Computed values

hexagonal lithium peroxide, (10-10) in-plane biaxial strain of +1.6%; HSE06 hybrid DFT; theoretical direct gap Eg,dir 4.106 eV; vs experimental value: unstrained LiO (P63/mmc): optical gap 3.0 eV (powder, 295 K, UV/Vis diffuse reflectance)
LaLu3N2Se2F2 (Cm), -0.5% biaxial strain in the (010) plane; r2SCAN meta-GGA; theoretical direct gap Eg,dir 2.267 eV
NaBa2SbO (P4/mmm); HSE06 hybrid DFT; theoretical direct gap Eg,dir 0.413 eV
SbN9 (R-3); r2SCAN+D3(BJ); theoretical direct gap Eg,dir 3.085 eV
Ag2HgGeTe4 (I-42m, no. 121); HSE06 hybrid DFT; theoretical direct gap Eg,dir 0.229 eV
Ca2Y2AgAuSe2Te4 (Amm2), on the lattice of Sr2Y2AgAuSe2Te4; DFT (PBEsol); theoretical direct gap Eg,dir 0.801 eV
Cu2HgTiS4 (I-42m); rVV10; theoretical direct gap Eg,dir 0.360 eV
Ge3N4 (P31c), +2.4% uniaxial strain along [11-20], other dimensions held; HSE06 hybrid DFT; theoretical direct gap Eg,dir 3.503 eV
magnesium metagermanate ilmenite; TASK; theoretical direct gap Eg,dir 6.297 eV; vs experimental value: MgGeO3 (Pbca): optical gap 5.68 eV (polycrystal, 295 K, diffuse reflectance)
MgZn3SeSTe2 (Pm); HSE06 hybrid DFT; theoretical direct gap Eg,dir 1.934 eV
aluminum monotelluride (AlTe) (R3m, no. 160), at 4 gigapascals; r2SCANh; theoretical direct gap Eg,dir 2.901 eV
Sr2GeSe3 (P-3m1, no. 164); HSE06 hybrid DFT; theoretical direct gap Eg,dir 2.242 eV
YAlO2S (P4mm); DSH; theoretical direct gap Eg,dir 5.435 eV
InAl2P3 (I-4m2, no. 119); revTPSS; theoretical direct gap Eg,dir 1.830 eV
zinc-blende aluminum arsenide, (110) in-plane biaxial strain of -0.75%; HISS; theoretical direct gap Eg,dir 3.404 eV; vs experimental value: unstrained AlAs (zincblende, F-43m): smallest direct gap 3.02 eV (300 K, earlier measurement quoted from literature)
HgAl2SeTe3 (P1, no. 1); r2SCAN meta-GGA; theoretical direct gap Eg,dir 1.563 eV
Pb8SSe3Te4 (R-3m, no. 166); HSE12s+SOC; theoretical direct gap Eg,dir 0.177 eV
In2Al3P4Sb (R3m, no. 160), (11-20) in-plane biaxial strain of -1%; HSE06 hybrid DFT; theoretical direct gap Eg,dir 1.295 eV; strain energy 2.290 meV atom⁻¹; mean biaxial stress (tension positive) -1.526 GPa
Mg2CuGaSe4 (I-42m, no. 121); evGW@r2SCAN; theoretical direct gap Eg,dir 2.296 eV
K2H6GeO6 (R-3, no. 148), constrained to the K2H6PbO6 lattice; HSE06 hybrid DFT; theoretical direct gap Eg,dir 5.880 eV
InGaTe2 (P3m1), +2.4% biaxial strain in the (0001) plane, other dimensions held; HSE06+D3(BJ); theoretical direct gap Eg,dir 0.496 eV; strain energy 9.895 meV atom⁻¹; mean biaxial stress (tension positive) 2.023 GPa
BaCaIn2Al2Te8 (P422, no. 89); rSCAN; theoretical direct gap Eg,dir 1.324 eV
Cu2GaAlTe2Se2 (C2, no. 5); LDA+U; theoretical direct gap Eg,dir 0.673 eV
KSnSb (P3m1, no. 156), constrained to the RbSnSb lattice; TM (remark: doubtful: the cell isn't fully relaxed); theoretical direct gap Eg,dir 0.438 eV